Calculated properties

spinel CdCr2Se4 (Fd-3m)
functional: r2SCAN+D3
remark: D3 may have made this false
E_form: -0.86 eV per atom

cotunnite-type CaH2 (Pnma)
functional: revPBE+D3
V/N: 11.2 Å³ per atom
experiment: volume = 12.23 Å³/atom (293 K, diffraction)

monoclinic LiN3 (C2/m)
functional: optB86b-vdW
G_iso: 14.8 GPa
E_iso: 39.3 GPa
orientation-averaged Poisson's ratio: 0.329
elastic stiffness c11: 70.9 GPa
elastic stiffness c12: 19.8 GPa
elastic stiffness c13: 14.9 GPa

Cs2HgSn3S8 (P212121), on the r2SCAN+rVV10 structure
functional: G0W0@HSE06
calculated E_gap: 3.30 eV
experiment: band gap = 2.72 eV (orthorhombic)

pyrite-type PtSb2 (Pa-3)
functional: r2SCAN+rVV10
V/N: 22.7 Å³ per atom
experiment: volume = 22.28 Å³/atom (diffraction)

scheelite ZrGeO4
functional: revTPSS
calculated E_gap: 4.00 eV

rutile (TiO2), single point on the r2SCAN geometry
functional: r2SCANh
calculated Eg (direct): 3.07 eV
experiment: smallest direct gap = 3.2 eV (rutile)

NaCl-type YbAs
functional: r2SCAN+rVV10
E_form: -1.43 eV per atom
experiment: formation enthalpy = -61.8 kcal/mol (NaCl structure)

NbFeSb (F-43m)
functional: BEEF-vdW
lattice constant a: 5.975 Å
experiment: a = 5.949 Å (polycrystal, 95.1% dense, X-ray diffraction)

triclinic LiSrAl3N4 (P-1), single point on the r2SCAN geometry
functional: CAM-B3LYP
calculated Eg (direct): 7.54 eV

FeSi-type CrSi
functional: PBE
spin moment at the Cr site: 0.29 μ_B

CdI2-type CoBr2, at the r2SCAN+U+rVV10 geometry
functional: HSE06
calculated E_gap: 3.56 eV
experiment: CoBr2 (P-3m1): band gap = 3.0 eV (film, 1 layer, scanning tunnelling spectroscopy)

vacancy-ordered double perovskite Cs2SnBr6 (Fm-3m)
functional: PBE0
calculated Eg (direct): 3.43 eV

orthorhombic CrCl2 (Pnnm)
functional: vdW-DF-cx
remark: in its own antiferromagnetic order
magnetic moment per atom: 0.00 μB/atom

Ta (Im-3m)
functional: B3LYP
magnetic moment per atom: 0.00 μB/atom

rock-salt NaI
functional: OFR2
remark: without LO-TO splitting
ω_max(Γ): 120 1/cm
experiment: NaI (Fm-3m): highest zone-centre phonon = 115 cm⁻¹ (film, far-infrared transmission)

rock-salt YN (Fm-3m), on the r2SCAN structure
functional: HSE06
calculated E_gap: 1.10 eV
experiment: band gap = 1.5 eV

tetragonal WSi2 (I4/mmm)
functional: r2SCAN+D3
G_iso: 216 GPa
E_iso: 500 GPa
orientation-averaged Poisson's ratio: 0.157
elastic stiffness c11: 465 GPa
elastic stiffness c12: 125 GPa
elastic stiffness c13: 102 GPa
experiment: shear modulus = 204 GPa, Young's modulus = 438 GPa (tetragonal), Poisson's ratio = 0.15 (single crystal, ultrasonic pulse echo at room temperature), C11 = 442.8 GPa, C12 = 121.7 GPa, C13 = 81 GPa

trigonal Ce2O3 (P-3m1), r2SCAN+U relaxed structure
functional: G0W0@r2SCAN+U
calculated E_gap: 1.99 eV
experiment: band gap = 2.4 eV (optical measurement)

rutile NiF2 (P42/mnm)
functional: revTPSS
lattice constant a: 4.677 Å
cell length c: 3.073 Å
experiment: a = 4.65, c = 3.08 Å (rutile)

cubic Bi4Si3O12 (I-43d)
functional: rev-vdW-DF2
lattice constant a: 10.331 Å
experiment: a = 10.294 Å (eulytite)

cubic EuO (Fm-3m)
functional: revPBE
E_form: -2.61 eV per atom
experiment: formation enthalpy = -607.1 kJ/mol (powder, 298 K, solution microcalorimetry in HCl)

β-CdTeO3 (Pnma)
functional: r2SCAN
lattice constant a: 7.491 Å
b-axis lattice constant: 14.557 Å
cell length c: 11.071 Å
experiment: a = 7.458, b = 14.522, c = 11.046 Å (293 K, diffraction, on the paper's own axes)

gaspéite (NiCO3)
functional: PBE+U
V/N: 9.5 Å³ per atom
experiment: volume = 9.05 Å³/atom (diffraction)

1T-VSe2 (P-3m1)
functional: PBE0
bulk modulus K: 15 GPa
experiment: bulk modulus = 46.5 GPa (1T trigonal, 300 K, high-pressure powder x-ray diffraction)

chalcopyrite MgSiP2
functional: optB88-vdW
calculated Eg (direct): 1.47 eV
experiment: band gap = 2.34 eV (chalcopyrite, UV-vis-NIR transmittance)

tetragonal KO2 (I4/mmm)
functional: PBE
magnetic moment per atom: 0.33 μB/atom

orthorhombic Sm4GaSbS9 (Aea2)
functional: r2SCAN+rVV10, corrected for spin-orbit coupling
remark: 4f levels left out
calculated E_gap: 2.47 eV
experiment: optical gap = 2.23 eV (orthorhombic)

monoclinic CaAlSiN3 (Cc)
functional: r2SCAN
lattice constant a: 9.850 Å
b-axis lattice constant: 5.648 Å
cell length c: 5.041 Å
β angle: 90.12 °

kesterite Cu2ZnGeS4 (I-4)
functional: r2SCANh
lattice constant a: 5.312 Å
cell length c: 10.509 Å
experiment: a = 5.342, c = 10.51 Å (X-ray diffraction)

Sr-åkermanite (Sr2MgSi2O7)
functional: PBE+D3
V/N: 13.9 Å³ per atom
experiment: volume = 13.81 Å³/atom (293 K, diffraction)

KZn4(BO3)3 (P2/c)
functional: HSE06
V/N: 13.0 Å³ per atom
experiment: volume = 12.70 Å³/atom (diffraction)